Simulation summary

VSi2 (vanadium disilicide), (0001)-oriented slab, about 8 Å thick | LDA | net magnetic moment μ: 0.10 Bohr magnetons per atom
trigonal NbSi3C4 (P3m1), Nb-site Ta, 1 in 4 | r2SCAN+rVV10 | electronic density of states near the Fermi level (within about 0.4 eV): 0.216 states/eV per atom
trigonal Cu2Cs6SO (P-3m1) | PBE+D3(BJ) | Γ-point frequency of the computational cell's topmost phonon branch: 266.2 cm^-1
hexagonal manganese iridium cobalt germanide (Mn2IrCoGe2) (P-6m2), Ir-site Ru, 1 in 6 | PBEsol | electronic density of states near the Fermi level (within about 0.4 eV): 0.724 states/eV per atom | spin polarization around the Fermi energy: -7.14 % | total spin magnetic moment of the cell: 36.51 μ_B | largest local magnetic moment (spin contribution): 2.766 μ_B
hexagonal SiSb2O7 (P63/m) | PBE+D2 | calculated band gap Eg: 2.09 eV
NbMoS3Se (P3m1) | optB88-vdW (remark: doubtful: it includes the strain energy of another functional's geometry) | ΔHf: -1.08 eV atom⁻¹
ZrSnS4 (P3m1), In substituting for Sn, 1 in 4 | PBE+D3(BJ) | ΔE_sub: 0.84 eV
hexagonal tantalum vanadium nitride (TaVN2) (P-6) | PET-MAD-S 1.6 (machine-learned potential) | bulk modulus B: 308 GPa
(001) B20 cobalt monosilicide surface (P213), 6.6 Å film | PET-OMat-S (machine-learned potential) | E_surf: 1.91 J m-2
Cd2NF (R-3m), (11-20) surface, 6.9 Å film | PBEsol | work function: 4.55 eV
AlPO4 (P21), (001) surface, 4.5 Å film | r2SCAN | ionization energy: 8.71 eV
fcc metallic silver | LDA | lattice parameter a: 4.003 Å | ρ_calc: 11.17 g/cm3 | average nearest-neighbor distance: 2.831 Å | avg. distance from Ag to its 12 NNs: 2.831 Å [experiment: a = 4.09 Å (fcc, in calcined multiphase oxide composite powder, XRD Rietveld refinement), density = 10.5 g/cm³ (pure)]
anatase-type zirconium oxide | CHGNet 0.3.0 (machine-learned potential) | atomic volume: 14.9 A^3/atom [experiment: ZrO2 (P21/c): volume = 11.70 Å³/atom (diffraction)]
rock-salt ytterbium(II) sulfide (Fm-3m) | PET-OMat-S (machine-learned potential) | atomic volume: 19.7 A^3/atom [experiment: volume = 22.87 Å³/atom (diffraction)]
trigonal Ta2Hf3S6Se4 (P3m1), Se-site As (site 4 of 4), 1 in 12 | rev-vdW-DF2 | electronic density of states near the Fermi level (within about 0.4 eV): 0.338 states/eV per atom
MgZn2Te3 (P3m1), (11-20) surface, 8.7 Å film | PBE | calculated band gap Eg: 2.09 eV
monoclinic ordered Sn2.5Ge0.5N4 (Pm) | r2SCAN (remark: doubtful) | orientationally averaged effective hole mass (harmonic average): 2.666 m₀
Si3N4 (trisilicon tetranitride), (0001)-oriented slab, about 7 Å thick, with As for the outermost N | LDA | EA: 4.31 eV
monoclinic GeHfSiO6 (P2) | PBEsol (remark: doubtful: it includes the strain energy of another functional's geometry) | ΔHf: -2.61 eV atom⁻¹
monoclinic ordered BiSbS1.5Te1.5 (Cm) | PBE+D3(BJ) | mean layer spacing: 9.839 Å
tetragonal ordered Mg0.5Zn0.5Cl2 (P-4m2), Mg-site Au, 1 in 4 | r2SCAN+D3(BJ) | lattice parameter a: 3.698 Å | cell length c: 10.80 Å | doped-site bond distance d_avg, averaged over the 4 nearest neighbours: 2.514 Å | ΔV/V (per-atom volumes): -0.163 %
ordered Sc0.5Al0.5N, (110)-oriented slab, about 8 Å thick ({100} on the underlying cubic axes), with Y for the outermost Sc | LDA | ionization energy: 2.15 eV
(11-20) rhombohedral ordered GaP0.2As0.8 surface (R3m), 8.1 Å film | HSE06+D3(BJ) | calculated band gap Eg: 1.74 eV [experiment: bulk GaP0.2As0.8 (alloy, F-43m): band gap = 1.65 eV (300 K, direct, electroreflectance)]
L12 Fe3Pt (Pm-3m), (111) surface, 4.2 Å film | LDA (VWN) (remark: doubtful) | spin polarization around the Fermi energy: -64.38 %